Task: estimate the AM05 result for BaFe2Se3 [#62].
Answer: heat of formation -0.83 eV/atom

Q: What does vdW-DF-cx give for La3LuSe6 [#58]?
A: The atomic volume is 26.4 Å³/atom.
As measured, it has a volume of 26.68 Å³/atom (193 K, diffraction).

Q: What does vdW-DF3-opt2 give for BaGa4Se7 [#7]?
A: The unit cell dimension a is 7.672 angstrom, the unit-cell edge length b is 6.547 angstrom, the c-axis lattice parameter is 14.718 angstrom and the β is 121.18 deg.
Experiment gives BaGa4Se7 (Pc) a = 7.625, b = 6.511, c = 14.702 Å (X-ray diffraction, on the paper's own axes).

Q: What does HSE06 give for CsBi3Se5 [#62]?
A: The calculated Eg (direct) is 1.65 eV.

Task: estimate the PBEsol result for sphalerite-type CdTe.
Answer: unit cell dimension a 6.489 angstrom
Measurements on it find a = 6.482 Å (zinc blende).

Q: What does r2SCAN0 give for euclase (BeAlSiO4(OH))?
A: The single-crystal elastic constant C33 is 343 GPa, the single-crystal elastic constant C44 is 115 GPa and the single-crystal elastic constant C66 is 87.2 GPa.

Task: estimate the HSEsol result for EuSe2 [I4/mcm].
Answer: Eu spin moment 6.91 μ_B

Task: estimate the LDA result for xenotime HoPO4 (remark: the highest of several in any direction).
Answer: zone-center LO phonon frequency 1191 cm⁻¹

Q: What does r2SCAN+D3 give for K6Yb3P5S20 [#15]?
A: The calculated electronic band gap is 0.16 eV.

Q: What does AM05 give for MgCr2O4 [#63]?
A: The single-crystal elastic constant C33 is 374 GPa, the single-crystal elastic constant C44 is 118 GPa and the single-crystal elastic constant C66 is 124 GPa.

Q: What does r2SCAN give for cementite-type Pd3Si?
A: The atomic volume is 14.5 Å³/atom.

Q: What does rev-vdW-DF2 give for Ni2TiSn [#225]?
A: The atomic volume is 14.1 Å³/atom.
When Ni2TiSn (Fm-3m) is measured, the volume is 14.11 Å³/atom (diffraction).

Task: estimate the revPBE result for LiH [Fm-3m].
Answer: single-crystal elastic constant C33 74.4 GPa, single-crystal elastic constant C44 46.6 GPa and single-crystal elastic constant C66 46.6 GPa
Measurements on it find a C44 of 46.37 GPa (single crystal, 298 K, 7Li isotope, adiabatic).

Task: estimate the r2SCAN-L result for TlTaS3 [Pnma].
Answer: atomic volume 23.9 Å³/atom
When it is measured, the volume is 22.97 Å³/atom (diffraction).

Task: estimate the PBE+D3 result for Mo2BC [#63].
Answer: isotropic shear modulus 201 GPa, effective isotropic Young modulus Y 503 GPa, effective isotropic Poisson ratio 0.251, single-crystal elastic constant C11 558 GPa, single-crystal elastic constant C12 212 GPa and single-crystal elastic constant C13 231 GPa
In experiments on Mo2BC (Cmcm), the Young's modulus is 460 GPa (orthorhombic).

Task: estimate the AFQMC result for scheelite CaWO4 (structure relaxed at the r²SCAN level) (remark: in a supercell of 12 atoms, carried to the infinite crystal by the RPA).
Answer: atomic volume 12.9 Å³/atom
In experiments on it, the volume is 13.02 Å³/atom (298 K, diffraction).